Simulation summary

Task: estimate the DFT-PBEsol result for ordered Zr$_{0.5}$Ti$_{0.5}$O$_{2}$ in Pmma (-4.5% biaxial strain in the (001) plane, other dimensions held).
Answer: calculated band gap 2.3 eV
Measurements on unstrained Zr0.5Ti0.5O2 (alloy, Pbcn) find a band gap of 3.65 eV (diffuse reflectance at room temperature).